Computed values

| formula | symmetry | system | experiment | theory | remark | result |
|---|---|---|---|---|---|---|
| argutite (germanium(IV) oxide) | - | started as rutile | highest zone-centre phonon 870 cm⁻¹ (rutile, single crystal, B2g, Raman) | DFT (PBEsol) | without LO-TO splitting | highest-frequency Γ mode without LO–TO splitting 817 1/cm |
| Al$_{3}$BN$_{6}$Y$_{2}$ | Cm | - | - | DFT (PBEsol) | - | hole effective mass (harmonic mean over directions) 1.391 m_e |
| AlTaO$_{4}$ (aluminum orthotantalate) | I$\bar{4}$m2 | -1% biaxial strain in the (001) plane | unstrained AlTaO4 (C2/m): volume 11.73 Å³/atom (diffraction) | PET-MAD-S 1.6 (machine-learned potential) | - | cell volume per atom 11 Å³ per atom |
| tungsten molybdenum silicide (WMo$_{2}$Si$_{6}$) | C222 | +2% uniaxial strain along [100], other dimensions held | - | HSE06 hybrid DFT | doubtful: the step to a band edge, which was taken from another method's bands, may not hold here | calculated min. direct gap 0.968 eV |